We ran Stillinger-Weber (force field) on ordered Cd$_{0.8}$Hg$_{0.2}$Te in R3m, #160 (under biaxial strain of -0.8% in the (0001) plane) and found that its mean atomic volume is 34 Å^3/atom. We ran DFT (LDA) on Ti$_{3}$CaSr$_{2}$O$_{9}$ in Cmmm, #65 (-1% uniaxial deformation along [010]) and found that its mean atomic volume is 11 Å^3/atom. When OsNbLi$_{2}$O$_{6}$ in R$\bar{3}$, #148 is calculated with MACE-MPA-0 (machine-learned potential), the mean atomic volume is 11 Å^3/atom. We ran rev-vdW-DF2 on SnSb$_{2}$Se$_{2}$Te$_{2}$ in R3m, #160 and found that its mean atomic volume is 30 Å^3/atom. We ran r²SCAN+D4 on InSb and found that its mean atomic volume is 35 Å^3/atom. In experiments on it, the volume is 33.85 Å³/atom (diffraction). We ran MACE-MPA-0 (machine-learned potential) on L10 PdFe and found that its mean atomic volume is 14 Å^3/atom. We ran DFT-PBE on CrSi$_{2}$ in Fm$\bar{3}$m, #225 and found that its mean atomic volume is 15 Å^3/atom. Experiment gives CrSi2 (P6422) a volume of 12.02 Å³/atom (diffraction). We ran DFT-PBE on Mn2AlSb in P21 (-1.6% biaxial strain in the (100) plane) and found that its mean atomic volume is 15 Å^3/atom. When ordered Sc$_{0.5}$In$_{0.5}$N in R$\bar{3}$m, #166 (+3% uniaxial deformation along [1$\bar{1}$00]) is calculated with PET-MAD-S 1.6 (machine-learned potential), the mean atomic volume is 12 Å^3/atom. When Ca$_{3}$SiSe in Imma, #74 (under biaxial strain of -2% in the (001) plane) is calculated with DFT-PBEsol, the mean atomic volume is 29 Å^3/atom. When NbKO$_{3}$ in Pm$\bar{3}$m, #221 is calculated with MS2, the mean atomic volume is 13 Å^3/atom. When NbKO3 (P4mm) is measured, the volume is 12.98 Å³/atom (diffraction). We ran PET-MAD-S 1.6+D3(BJ) (machine-learned potential) on GaInS$_{3}$ in Cm, #8 and found that its mean atomic volume is 21 Å^3/atom. When ordered Mg$_{0.5}$Hg$_{0.5}$Te$_{5}$ in C2/m, #12 (P = 2 GPa) is calculated with PET-OMAD-S (machine-learned potential), the mean atomic volume is 29 Å^3/atom. When Sn3SSeTe in P3m1 is calculated with DFT-r2SCAN, the mean atomic volume is 28 Å^3/atom. When alpha-SeBr is calculated with rev-vdW-DF2 (remark: doubtful), the mean atomic volume is 29 Å^3/atom. When SeBr (Aea2) is measured, the volume is 31.48 Å³/atom (diffraction). We ran DFT-PBE on Ru$_{2}$SrBaO$_{6}$ in Imm2, #44 (under biaxial strain of -0.8% in the (001) plane) and found that its mean atomic volume is 13 Å^3/atom. When GaYO$_{3}$ in R3c, #161 is calculated with DFT-r2SCAN, the mean atomic volume is 11 Å^3/atom. When ordered Mg$_{0.5}$Zn$_{0.5}$O in P3m1, #156 is calculated with DFT-PBE, the mean atomic volume is 12 Å^3/atom. When HfMo2N3 in C2/m (+0.8% uniaxial strain along [010]) is calculated with DFT-PBE, the mean atomic volume is 11 Å^3/atom. We ran PET-OMAD-S (machine-learned potential) on GaScO$_{3}$ in R3c, #161 and found that its mean atomic volume is 11 Å^3/atom. We ran DFT-PBEsol on orthorhombic Ba$_{2}$SiO$_{4}$ and found that its mean atomic volume is 16 Å^3/atom. Experiment gives Ba2SiO4 (Pnma) a volume of 15.84 Å³/atom (diffraction). We ran DFT-PBE on Ni$_{2}$Ir$_{2}$SiGe in P3m1, #156 and found that its mean atomic volume is 13 Å^3/atom. We ran PET-OMat-S (machine-learned potential) on PbSi$_{5}$C$_{6}$ in P3m1, #156 (under biaxial strain of -3.6% in the (0001) plane) and found that its mean atomic volume is 11 Å^3/atom. When ordered Ge$_{0.2}$Si$_{0.8}$ in R$\bar{3}$m, #166 (-1.5% uniaxial deformation along [1$\bar{1}$00]) is calculated with GFN1-xTB (tight binding), the mean atomic volume is 22 Å^3/atom.